compound & symmetry & system & method & remark & result & experimental value \\
\hline
Li$_{4}$ZnTeO$_{6}$ & C2, #5 & - & hybrid DFT (HSE06) & - & energy of formation -1.75 eV/atom & - \\
ScHf$_{2}$IrGeAs & Pmmn, #59 & (001) surface, sites: 1 & RPA, on RPBE's structures & - & adsorption energy of CO in the RPA -0.55 eV & - \\
MnB$_{4}$ (manganese tetraboride) & Pnnm, #58 & - & DFT (r2SCAN) & - & volume 7.2 Å³/atom & MnB4 (C2/m): volume = 7.33 Å³/atom (diffraction) \\
Ti$_{2}$SiC MAX phase & - & (10$\bar{1}$2) surface & r²SCAN+rVV10 & - & surface energy 2.67 J/m2 & - \\
Pd-Pt-Tl compound PdPtTl$_{2}$ & Cmcm, #63 & - & DFT (r2SCAN) & - & density 14.68 g/cm³; cohesive energy 3.61 eV/atom; states at Fermi level 0.292 per eV per atom & - \\
Hf2TlB3 & P-6m2 & - & DFT (r2SCAN) & - & density 12.35 g/cm³; cohesive energy 6.33 eV/atom; states at Fermi level 0.316 per eV per atom & - \\
TlMn$_{15}$S$_{15}$Cl & R3m, #160 & - & hybrid DFT (HSE06) & - & net moment 0.16 μB/atom & - \\
Ca$_{23}$HgSb$_{8}$(BO$_{3}$)$_{8}$ & P3m1, #156 & - & r²SCANh & - & volume 18.3 Å³/atom & - \\
platinum gallium silicide (PtGaSi) & R$\bar{3}$m, #166 & - & DFT (r2SCAN) & - & density 9.77 g/cm³; cohesive energy 4.96 eV/atom; states at Fermi level 0.345 per eV per atom & - \\
D03-ordered Fe$_{3}$Co & - & - & DFT (r2SCAN) & - & calculated band gap 0.00 eV & - \\
Si$_{3}$P$_{4}$ & I$\bar{4}$2m, #121 & - & LAK & - & density 2.52 g/cm³; energy above competing phases 29 meV/atom & - \\
CsTa8Ga2Sb4 & P4/mmm, No. 123 & - & DFT (r2SCAN) & - & energy of formation -0.21 eV/atom & - \\
lithium copper oxide (LiCu$_{4}$O$_{8}$) & C2/m, #12 & - & DFT (r2SCAN) & - & calculated band gap 0.00 eV & - \\
titanium vanadium oxide (TiVO$_{4}$) & C2/m, #12 & - & r²SCAN+U+rVV10 & - & volume 11.7 Å³/atom & - \\
CsPdSe & P21/c & - & DFT (r2SCAN) & - & volume 31.5 Å³/atom & - \\
magnesium hafnium molybdenum nitride (MgHf$_{4}$MoN$_{6}$) & C2/m, #12 & - & DFT (r2SCAN) & - & energy of formation -1.64 eV/atom & - \\
LiZn8GaSe2S8 & P21 & (001) surface & G₀W₀@r²SCAN, with the vacuum from r²SCAN & - & ionisation energy by G0W0 6.88 eV; electron affinity by G0W0 3.61 eV & - \\
Ta2MnAl3 & R-3m & - & DFT (r2SCAN) & - & energy of formation -0.36 eV/atom & - \\
ordered Mo$_{4}$Ga$_{1.25}$Al$_{1.75}$B$_{4}$ & Cmm2, #35 & (001) surface, slab: large & the study of adsorption in BEEF-vdW (on RPBE's structures) & - & spread of the adsorption energy of H over BEEF-vdW's ensemble 0.10 eV & - \\
ordered CaTe$_{0.2}$S$_{0.8}$ & R$\bar{3}$m, #166 & elements: metals & DFT (r2SCAN) & another defect is cheaper & energy of the cheapest swap of two unlike atoms 9.56 eV & - \\
Ti4NiHg4 & I4/mmm & - & DFT (r2SCAN) & - & energy of formation -0.08 eV/atom & - \\
Cs$_{2}$(SH)(SeH) & P4$_{2}$/m, #84 & (101) surface & r²SCAN+rVV10 & - & ionization energy 4.68 eV & - \\
Ba4CuNiTi2O12 & C2/m & - & DFT (r2SCAN) & - & density 6.10 g/cm³; energy above competing phases 66 meV/atom; cohesive energy 5.54 eV/atom & - \\
Be2Zn3Al5As5Te5 & P-4 & - & DFT (r2SCAN) & - & bulk modulus 63 GPa & - \\